DFT results

1. Ti2RuAl3 (#119): MACE-MPA-0 (machine-learned potential) Voigt–Reuss–Hill shear modulus 65.32 GPa, isotropic Young's modulus in the Voigt–Reuss–Hill (VRH) scheme 166.6 GPa, elastic modulus C11 192.2 GPa, elastic modulus C12 80.96 GPa, elastic modulus C13 102.8 GPa, elastic modulus C33 155.2 GPa
2. 2H-tungsten disulfide (#194), 2D sheet, 1L: rev-vdW-DF2 electron affinity 4.04 eV [observed: WS2 (R3m): electron affinity = 3.62 eV (film, 1 layer, inverse photoemission with UPS)]
3. Al2Ga4P3As3 (#1), neutral P-on-Ga antisite (site 2 of 4), 36-atom host supercell: r²SCAN average outward displacement of the defect's nearest neighbors 0.059 Å, maximum host-atom displacement 0.102 Å
4. NbMoN2 (#156), neutral Mo-on-Nb antisite (site 2 of 2), 32-atom simulation cell, with respect to the elemental phases: MACE-MPA-0 (machine-learned potential) defect formation energy 1.27 eV
5. rhombohedral Sb2Se3 (R-3m), sheet, 2 layers: LDA computed direct band gap 0.339 eV [observed: bulk Sb2Se3 (phase not stated): smallest direct gap = 1.17 eV (polycrystal, stoichiometric)]
6. lithium antimonide(110) (#225), 4.6-Å-thick slab: PBE surface energy per unit area 0.50 J m⁻²
7. K2CdSiSe4(100) (#82), 3.8-Å-thick slab: LDA electron affinity 3.76 eV
8. SnSi7 (#25), neutral vacant Si site (site 3 of 5), 32-atom host supercell: PBE average outward displacement of the defect's nearest neighbors -0.032 Å, maximum host-atom displacement 0.115 Å
9. Ti2CN (#123), neutral vacant N site, 32-atom host supercell: PBE average outward displacement of the defect's nearest neighbors 0.104 Å, maximum host-atom displacement 0.112 Å
10. Mg3H2Cl4, thin film exposing the (100) face, ~7 Å thick, indexed on the ordered crystal's axes: SCAN VBM depth below vacuum 7.78 eV
11. Fe6Sn3Si2Ge (#187): PET-OMat-S (machine-learned potential) elastic modulus C44 51.94 GPa, Γ-point frequency of the computational cell's topmost phonon branch 351.6 cm^-1, mixing energy relative to Fe2SnGe and Fe2SnSi in the P-6m2 structure -12.89 meV/atom
12. Fe5Ni2(100) (#12), 4.1-Å-thick slab: PBEsol density of states within about 0.2 eV of the Fermi energy 1.195 states/eV per atom, spin polarization near the Fermi level -59.99 %, max. atomic spin moment ms 2.724 Bohr magnetons